DFT results

r2SCAN gives CuAu-type IrNb a mean atomic volume of 15.8 Å³/atom. In experiments on it, the volume is 15.67 Å³/atom (diffraction).

vdW-DF3-opt2 gives D023 HfAl3 [I4/mmm] a formation energy of -0.41 eV/atom. Measurements on it find a formation enthalpy of -148 kJ/mol (give or take 0.021, at 300 K, by direct drop calorimetry).

LDA gives Pd2HfGa [Fm-3m] a formation energy of -0.76 eV/atom.

BLYP predicts that Ag has a bulk modulus K of 69 GPa. Measurements on it find a bulk modulus of 105 GPa (adiabatic).

PBE0 predicts that B$_{6}$Ca$_{10}$Ge$_{16}$O$_{51}$ [Pba2, #32] has a theoretical smallest valence-to-conduction band separation at the same k-point of 5.80 eV.

SCAN gives chalcopyrite CuGaSe$_{2}$ a formation energy of -0.51 eV/atom. In the lab, it shows a formation enthalpy of -316.6 kJ/mol, or -0.8203 eV/atom.

r2SCAN+D4 gives spinel CdCr$_{2}$S$_{4}$ a formation energy of -1.05 eV/atom.

PBEsol predicts that FeB-type NiY [Pnma, #62] has a mean atomic volume of 19.3 Å³/atom. When it is measured, the volume is 20.34 Å³/atom (diffraction).

HSE06+D3 predicts that Br$_{3}$Cr [R-3, #148] (remark: D3 may have made this false) has a lattice constant a of 6.262 Å and a unit cell dimension c of 17.997 Å. In the lab, Br3Cr (R-3) shows a = 6.29, c = 18.3 Å (DO5).

revPBE+D3 predicts that rock salt InTe (remark: the same as without the splitting, since it is a metal in revPBE+D3) has a highest phonon frequency as q → 0 including the nonanalytic term of 97.4 cm^-1.

PBE+U gives LiO$_{8}$W$_{2}$Yb [P2/c, #13] a mean atomic volume of 12.5 Å³/atom. As measured, it has a volume of 11.82 Å³/atom (diffraction).

revPBE+D3 predicts that CCr$_{2}$Ge MAX phase [P6$_{3}$/mmc, #194] has a lattice constant a of 2.900 Å and a unit cell dimension c of 11.871 Å. As measured, it has a = 2.955, c = 12.107 Å (powder XRD).